We ran r2SCAN on VWC2 [Pmm2] and found that its near-Fermi-level density of states (DOS, window half-width ≈ 0.2 eV) is 0.729 states/eV per atom and its mean magnitude of the group velocity on the Fermi surface is 2.990 10⁵ m/s.

We ran PBEsol on Pb2FeNbO6 [Pmm2, No. 25] (collinear AFM, moments changing sign from one (010) plane to the next) (remark: doubtful) and found that its energy difference E − E(FM start) is 83.95 meV per Fe atom.

When Bi3AlO6 [R3, No. 146] is calculated with PBE, the electron effective mass m* is 1.31 m_0.

When Ge3Si5 [Cmm2, No. 35] (pressure: 4 GPa) is calculated with PBE, the lattice parameter a is 7.761 angstrom, the unit-cell parameter b is 7.771 angstrom, the unit cell dimension c is 5.491 angstrom, the mass density is 3.594 g/cm3, the average distance from each atom to its closest neighbor is 2.363 angstrom and the shortest Ge nearest-neighbour distance is 2.388 angstrom.

We ran PBEsol on Sc5GaN6 [P-3m1] and found that its bulk modulus K is 215 GPa.

We ran PBE on LaYNb2O8 [I-4, No. 82] and found that its mean atomic volume is 13 Å³/atom.

We ran LDA on Na3OCl [Pm-3m, No. 221] (ε_biax = -1% in the (001) plane) and found that its mean atomic volume is 17 Å³/atom. In the lab, unstrained Na3OCl (Pm-3m) shows a volume of 18.18 Å³/atom (diffraction).

When BiSbO4 (bismuth antimonate) [P-4m2, No. 115] (pressure: 10 GPa) is calculated with PBEsol, the computed energy gap is 0.0 eV.

We ran r²SCAN+rVV10 on ε-InSe [P-6m2] and found that its mean atomic volume is 30 Å³/atom.

We ran PBEsol on RuNiGa2 [P4/mmm, No. 123] (shear strain of +3% between the [100] and [001] directions) (remark: doubtful: it includes the strain energy of another functional's geometry) and found that its strain energy per atom is 3.668 meV atom⁻¹.

We ran PET-OMAD-S (machine-learned potential) on Ti2WVSi4 [Pmmm] and found that its lowest optical-branch frequency at the BZ center (negative for an imaginary mode) is -98.19 cm^-1.

We ran PBEsol on B1 potassium hydride and found that its lattice parameter a is 5.574 angstrom, its mass density is 1.538 g/cm3 and its average distance from each atom to its closest neighbor is 2.787 angstrom. In experiments on KH (Fm-3m), a = 5.71 Å (powder, 300 K) and the density is 1.43 g/cm³ (298 K).